Calculated properties

compound & symmetry & case & theory & result & measured \\
\hline
AgInSiTe$_{4}$ & I-4 & - & DFT (r2SCAN) & D$_{calc}$ 5.55 g/cm³; decomposition energy ΔE$_{d}$ (compound minus competing phases) -6 meV per atom; E$_{coh}$ 2.98 eV/atom & - \\
CdCl2-type nickelous iodide & - & - & hybrid DFT (HSE06) & computed direct gap E$_{g}$^dir 2.52 eV & NiI2 (P-3m1): band gap 2.03 eV (film, 1 layer, 2 K, scanning tunnelling spectroscopy) \\
KNaAs2H4 & C2 & start: r²SCAN & G₀W₀@r2SCAN & G0W0-corrected r2SCAN minimum direct band gap 4.09 eV; difference between the direct and fundamental band gaps (G0W0 from r2SCAN) 0.00 eV & - \\
rock-salt neodymium(III) nitride & - & temperature: 600 & a constant relaxation time in r2SCAN with spin-orbit coupling & S (undoped, T = 600 K) -59 μV/K & - \\
CsCu$_{2}$Ti$_{2}$Te$_{8}$ & Cm & - & r2SCAN+rVV10 & enthalpy of formation -0.6 eV/atom & - \\
Cu3VO4 & Pmn21 & - & HSE06 with spin-orbit coupling & ΔE$_{g}$ (smallest vertical gap minus band gap, HSE06 with SOC) 0.05 eV; HSE06 band gap reduction due to spin-orbit coupling 0.01 eV & - \\
Rb$_{2}$Zr$_{2}$O$_{5}$ & C2/m & - & DFT (r2SCAN) & DOS effective mass of electrons m$_{de}$ 0.50 m_0; electron effective mass in the lightest direction 0.49 m_0; heaviest principal electron mass 0.53 m_0; energy separation to the next conduction band at the CBM 0.78 eV; hole density-of-states effective mass 6.33 m_0; effective hole mass m$_{h}$* along the direction of smallest mass 1.74 m_0 & - \\
Sm2Zr3F16 & P422 & - & DFT (r2SCAN) & enthalpy of formation -4.0 eV/atom & - \\
niobium dioxychloride & Pnma & - & r2SCAN, of the electrons alone & optical anisotropy Δn 0.084; real part of the refractive index 1.990 & - \\
LiMoZn$_{6}$ & Fm-3m & - & DFT (r2SCAN) & atomic volume 14 A^3/atom & - \\
delafossite LaCuO2 & R-3m & temperature: 300 & DFT (r2SCAN) & fraction of the phonon thermal conductivity carried by interband tunneling at room temperature (r2SCAN BTE) 1 %; four-phonon scattering rate of heat-carrying phonons normalized to their total rate at room temperature (Boltzmann equation, r2SCAN functional) 18 % & - \\
tin(II) tungstate & I4$_{1}$/a & - & DFT (r2SCAN) & average electron effective mass 1.02 m_0 & - \\